Simulation summary

Formula; Space group; System; experimental value; Method; Remark; Result
SF4; Fdd2; (131) surface; -; r²SCAN+rVV10; -; surface energy per unit area 0.09 J/m²
ScZr3MoTc7; Cm, monoclinic; -; -; r2SCAN meta-GGA; -; "r2SCAN Fermi-surface spread of the superconducting gap Δk, including any spin-orbit correction 23 %; London magnetic penetration depth of the defect-free crystal (r2SCAN plus any SOC correction) 84 nm; superconducting coherence length in the clean limit 10 nm; product λ⟨ω²⟩ of EPC constant and mean square phonon frequency in r2SCAN, with any SOC correction 381 meV²; logarithmic average phonon frequency ω_log in r2SCAN, including any spin-orbit correction 14.5 meV"
Zr6TiN6H2; R-3m, rhombohedral; -; -; r2SCAN meta-GGA; -; mean atomic volume 11.1 A^3/atom
HfZr5N4; C2/m, monoclinic; -; -; r2SCAN meta-GGA; -; total magnetic moment per atom 0.00 Bohr magnetons per atom
Ta9VO25; I-4, tetragonal; -; -; HSE06 hybrid DFT; -; ΔEf -2.91 eV per atom
WMoO4; Cmmm, orthorhombic; temperature: 300, mass of: W, mass: 96.0; -; Boltzmann equation in r²SCAN+U, with W's mass set to 96; without scattering by spins; "κl,avg (300 K, BTE, r2SCAN+U, mass of one element modified) 42.43 W/mK; largest principal value of the r2SCAN+U BTE lattice thermal conductivity tensor at 300 K after mass substitution on one element 66.26 W/mK; smallest principal value of the lattice thermal conductivity tensor at 300 K from the Boltzmann transport equation with r²SCAN+U and a modified mass for one element 30.48 W/mK; ratio of highest to lowest directional lattice thermal conductivity at 300 K from the Boltzmann transport equation with r2SCAN+U and a modified atomic mass for one element 2.17; directionally averaged lattice thermal conductivity of the isotopically pure crystal at 300 K from the Boltzmann transport equation using r²SCAN+U, with an altered atomic mass for one element 44.02 W/mK; κ_lat(300 K) along the a axis from the BTE with r2SCAN+U force constants and mass substitution on one element 30.48 W/mK"
PbO; Ibam; -; PbO (P4/nmm): volume = 19.67 Å³/atom (182 K, diffraction); r2SCAN meta-GGA; -; mean atomic volume 20.7 A^3/atom
MgSn3; Pm-3m, cubic; -; -; G₀W₀@r²SCAN; -; "excited-electron lifetime at 2 eV from one-shot GW 10.3 fs; mean free path for inelastic scattering of 2 eV electrons at the G0W0 level 13.0 nm; mean free path for inelastic scattering of 5 eV electrons at the G0W0 level 2.5 nm; G0W0 quasiparticle lifetime of holes 2 eV below the Fermi level 9.9 fs; hot-hole inelastic mean free path λh at 2 eV from one-shot GW 12.4 nm"
Ru2ZrGe; Fm-3m, cubic; temperature: 300; -; r²SCAN+rVV10; -; "lattice thermal conductivity along the c axis at 300 K (BTE, r2SCAN) 19.62 W/mK; gain in phonon thermal conductivity at 300 K on removing isotope scattering (r2SCAN with a dispersion correction) 25.9 %"
GeSi7As6; C2/m, monoclinic; -; -; r2SCAN meta-GGA; -; calculated Eg (direct) 1.00 eV
Ti2Ta2O9; C2/m, monoclinic; -; -; r2SCAN meta-GGA; -; shear modulus of elasticity 56 GPa
Ba4Zr3O10; I4/mmm, tetragonal; -; -; Boltzmann equation in r²SCAN; -; "off-diagonal share of the lattice thermal conductivity at 300 K from r2SCAN Boltzmann transport 18.35 %; lattice thermal conductivity anisotropy ratio κ_max/κ_min at 300 K (BTE, r2SCAN) 1.70; smallest principal value of the lattice thermal conductivity tensor at 300 K calculated with the r²SCAN functional 2.10 W/mK; r2SCAN Boltzmann-equation mean phonon linewidth relative to frequency at 300 K 4.94 %; mean κ_lat at T = 300 K obtained by solving the phonon Boltzmann equation with r2SCAN force constants 3.05 W/mK"